Calculated properties

URhAl in P-62m | PBEsol | E_f -0.45 eV atom⁻¹
Cu2ZnSi2 in C2/m, biaxially strained by -1% in the (001) plane | LDA | N(E) within ~0.2 eV of EF 0.285 states/eV per atom
Zn2Al in Immm | RPA@r²SCAN | E_f 0.04 eV atom⁻¹
Ba3GeTe4 in P4/mmm | LDA | strong-absorption edge at α = 10 × 10⁴ cm⁻¹ 1.222 eV | reflectance at 589 nm 26.55 % | n(589 nm) 2.825 | extinction coefficient at 589 nm 0.868 | n(193 nm) 1.309 | extinction coefficient at 193 nm 1.883
tantalum disulfide (TaS2) in P2_1/c | MS0 | E_f -0.88 eV atom⁻¹ [experiment: TaS2 (hexagonal): formation enthalpy -354 kJ/mol, or -1.223 eV/atom (298 K)]
La2AsN in Imma | PBEsol | E_f -1.19 eV atom⁻¹
LaAgOSe in P4/nmm | PBEsol | V/N 19.1 Å³ per atom
Mg2TiPb in P4/mmm, with the lattice vectors of Mg2TiHg | SG4 | elastic stiffness constant C13 50.90 GPa | elastic stiffness constant C33 148.5 GPa | elastic stiffness constant C44 62.70 GPa | isotropic Poisson ratio (VRH) 0.246 | speed of sound (longitudinal, polycrystalline) 4.917 km s⁻¹ | polycrystalline transverse sound velocity 2.855 km s⁻¹
C30H12O4 in P-1, P = 8 GPa | HSE06+D3(BJ) | calculated direct gap Eg,dir 1.610 eV [experiment: C30H12O4 (P-1): optical gap 2.2 eV (film, UV-vis absorption onset)]
Nb3Au4 in I4/mmm | r2SCAN | E_f -0.12 eV atom⁻¹
AgS2TaO7 in Cmcm, biaxially strained by -0.8% in the (100) plane | optB88-vdW | calculated VBM–CBM gap 2.18 eV
AuCd2AlTe4 in I-42m | r2SCAN | V/N 32.4 Å³ per atom